{"formula": "WCl3Br", "sg": "C2/m", "case": "1 GPa", "xc": "r2SCAN+D3(BJ)", "cell parameter a [Å]": 11.81, "lattice parameter b [Å]": 6.574, "cell parameter along the c axis [Å]": 7.924, "density [g cm⁻³]": 5.271, "average nearest-neighbor distance ⟨dNN⟩ [Å]": 2.376, "shortest Br nearest-neighbour distance [Å]": 2.645}
{"formula": "nevskite (bismuth monoselenide)", "expt.": "BiSe (Fm-3m): volume = 26.87 Å³/atom (diffraction)", "xc": "rVV10", "mean atomic volume [Å³/atom]": 31}